Calculated properties

We ran r²SCAN on MnN [Pmmn] and found that its G-modulus is 31.5 GPa, its Young's modulus is 85.2 GPa, its Poisson's ratio is 0.35, its theoretical density is 4.91 g/cm³, its modulus of hydrostatic compression is 88.2 GPa and its universal anisotropic index is 1.8. As measured, MnN (I4/mmm) has a bulk modulus of 173 GPa (powder, X-ray diffraction in a diamond anvil cell). We ran r²SCAN+rVV10 on Sr3InP [C2/m] and found that its G-modulus is 10.5 GPa, its Young's modulus is 27.3 GPa, its Poisson's ratio is 0.30, its theoretical density is 3.69 g/cm³, its modulus of hydrostatic compression is 17.6 GPa and its universal anisotropic index is 5.4. We ran r²SCAN on La2Ag3InAl4 [P-4m2] and found that its G-modulus is 41.9 GPa, its Young's modulus is 107 GPa, its Poisson's ratio is 0.28, its theoretical density is 6.26 g/cm³, its modulus of hydrostatic compression is 79.4 GPa and its universal anisotropic index is 0.42. We ran r²SCAN on tri-alpha-PbO2-type ZnTa2O6 and found that its G-modulus is 71.1 GPa, its Young's modulus is 189 GPa, its Poisson's ratio is 0.33, its theoretical density is 8.53 g/cm³, its modulus of hydrostatic compression is 181 GPa and its universal anisotropic index is 0.26. When Sc3TiO6 [P-1] is calculated with r²SCAN+U, the G-modulus is 68.3 GPa, the Young's modulus is 183 GPa, the Poisson's ratio is 0.34, the theoretical density is 3.96 g/cm³, the modulus of hydrostatic compression is 184 GPa and the universal anisotropic index is 0.28. We ran r²SCAN on VFeP [Pnma] and found that its G-modulus is 138 GPa, its Young's modulus is 345 GPa, its Poisson's ratio is 0.25, its theoretical density is 6.77 g/cm³, its modulus of hydrostatic compression is 225 GPa and its universal anisotropic index is 0.29. When α-Sn2P2O7 [P21/c] is calculated with r²SCAN, the G-modulus is 24.2 GPa, the Young's modulus is 55.3 GPa, the Poisson's ratio is 0.14, the theoretical density is 4.02 g/cm³, the modulus of hydrostatic compression is 22.0 GPa and the universal anisotropic index is 2.0. Experimentally, Sn2P2O7 (amorphous) has a density of 4.009 g/cm³ (288.6 K). We ran r²SCAN on Ni3CrTe4 [P-43m] and found that its G-modulus is 20.8 GPa, its Young's modulus is 54.0 GPa, its Poisson's ratio is 0.29, its theoretical density is 6.74 g/cm³, its modulus of hydrostatic compression is 43.7 GPa and its universal anisotropic index is 0.10.